| crystal | space group | system | measured | theory | remark | result |
|---|---|---|---|---|---|---|
| PoBiBr | P3m1 | +2% uniaxial strain along [11-20] | - | r2SCAN+D3(BJ) | - | orientationally averaged effective hole mass (harmonic average) 0.877 m₀; median photon energy of the optical transitions 3.309 eV; total energy per atom referenced to zero strain 1.635 meV per atom; uniaxial tensile stress (negative in compression) 0.748 GPa |
| NiLaO2 | No. 123 | - | - | r2SCAN+SOC | - | average DOS within approximately ±0.2 eV of the Fermi level 0.125 states/eV per atom; maximum absolute site-resolved orbital moment m_orb 0.065 Bohr magnetons |
| Cu2GdGe2 | No. 139 | - | - | PET-OMat-S (machine-learned potential) | - | lowest q = 0 optical phonon frequency ν_opt (minus sign if imaginary) 44.59 cm^-1 |
| KH2PO3Se | No. 8 | +3.6% shear strain between [100] and [010] | - | PBEsol | - | calculated min. direct gap 3.871 eV |
| Ir4RuSi5 | No. 65 | - | - | PBEsol | - | mass per unit volume 12.92 g/cm^3; average nearest-neighbor distance 2.557 Å; lattice parameter a 3.975 Å; lattice parameter b 19.91 Å; c lattice constant 3.282 Å; average Ir-site bond length (14 nearest neighbors) 2.748 Å |
| HgZnTe2 | P3m1 | - | - | HSE06 | - | calculated min. direct gap 0.713 eV |
| AlAuAg2 | No. 123 | - | - | r2SCAN | - | elastic Debye temperature θ_D 220.4 K |
| rock-salt SnSe | Fm-3m | started as rocksalt | - | MACE-MPA-0 (machine-learned potential) | doubtful: it includes the strain energy of another functional's geometry | energy per atom referenced to the Cmcm structure -6.38 meV per atom |
| CaCsClBr2 | No. 63 | - | - | LDA | - | calculated min. direct gap 4.462 eV |
| dicalcium cuprate | No. 71 | at 10 GPa | Ca2CuO3 (Immm) at ambient pressure: volume 12.56 Å³/atom (diffraction) | PBEsol | - | atomic volume 11.3 A^3/atom |
| dialuminum trisulfide | No. 33 | - | Al2S3 (P61): band gap 4.1 eV | HSE06 | - | calculated band gap E_g 2.76 eV |
| AlPb2AgLa | No. 119 | - | - | PBEsol+D3 | - | calculated band gap E_g 0.00 eV |
| SrBa2Li3AsSb2 | No. 38 | - | - | r2SCAN | - | mass per unit volume 4.320 g/cm^3; average nearest-neighbor distance 3.094 Å; lattice parameter a 4.834 Å; lattice parameter b 13.84 Å; c lattice constant 8.060 Å; average Li-site bond length (12 nearest neighbors) 3.445 Å |
| wurtz-stannite FeCu2SiS4 | - | spins up-up-down-down | FeCu2SiS4 (Pmn21): ordered moment 2.9 μB (for Fe, 2 K, neutron powder diffraction) | WC | - | maximum local spin moment 2.992 Bohr magnetons |
| MoAu7 | P-6m2 | - | - | r2SCAN | - | lowest q = 0 optical phonon frequency ν_opt (minus sign if imaginary) 48.01 cm^-1 |
| Zn3CdSe2Te2 | No. 25 | - | - | optB88-vdW | - | electron band mass 0.06 m₀ |
| MgCd | Pmma | - | - | LDA | - | calculated band gap E_g 0.00 eV |
| AlNb2TiC2 | No. 194 | - | - | PBEsol | - | lowest q = 0 optical phonon frequency ν_opt (minus sign if imaginary) 74.29 cm^-1 |
| C6H6In2F2O4 | P-1 | at 1 GPa | - | r2SCAN+D3(BJ) | - | calculated min. direct gap 3.532 eV |
| Y3PdNiCuAl3 | P-6 | - | - | r2SCAN | - | atomic volume 19.0 A^3/atom |
| MnSrNa2P2O8 | No. 164 | - | - | PBEsol | - | electron band mass 1.07 m₀ |
| Ru3Ge | No. 225 | on the lattice of Fe3Ge | - | LDA+SOC | - | average DOS within approximately ±0.2 eV of the Fermi level 1.300 states/eV per atom; maximum local spin moment 0.000 Bohr magnetons |
| MnMg3N2O | No. 123 | - | - | PBEsol | - | c13 68.92 GPa; c33 308.5 GPa; c44 95.49 GPa; maximum local spin moment 2.365 Bohr magnetons; Poisson's ratio (Hill) 0.204; longitudinal wave speed c_L in a polycrystal 8.194 km s⁻¹ |
| Pt5Yb | No. 8 | -2% biaxial strain in the (001) plane | - | SevenNet-l3i5 (machine-learned potential) | doubtful: the cells may differ in a second way, such as a distortion that only some of them made, so their differences needn't come from the stated change | total energy per atom referenced to zero strain -9.235 meV per atom; mean biaxial stress (tension positive) -5.923 GPa |
| Ti8Re | I4/mmm | - | - | PBEsol | - | atomic volume 16.2 A^3/atom |
| NbGe7C8 | No. 156 | - | - | HSE06 | - | calculated band gap E_g 0.00 eV |
| CrVTi3N5 | No. 160 | +2% biaxial strain in the (0001) plane, other dimensions held | - | PBEsol | - | average nearest-neighbor distance 2.093 Å; shortest Ti nearest-neighbour distance 2.108 Å; distance from Ti to its farthest first-shell neighbor 2.132 Å |
| uranium diantimonide | No. 62 | - | USb2 (P4/nmm): formation enthalpy -173.6 kJ/mol (298.15 K, direct reaction calorimetry) | PBEsol | - | formation energy -0.16 eV per atom |
| boron nitride | No. 187 | +2% uniaxial strain along [1-100] | - | HSE06 | doubtful | orientationally averaged effective hole mass (harmonic average) 1.234 m₀ |
| C3Se8 | No. 2 | - | - | rev-vdW-DF2 | - | electron band mass 1.46 m₀ |
| L12 Co3Ti | - | -1.5% biaxial strain in the (110) plane | - | PBEsol | - | mean Fermi speed 2.440 10⁵ m/s; spin polarization around the Fermi energy -20.53 %; maximum local spin moment 0.225 Bohr magnetons; mean biaxial stress (tension positive) -4.402 GPa |
| GaIn3S4Te2 | No. 8 | - | - | PET-OMat-S (machine-learned potential) | - | formation energy -0.45 eV per atom |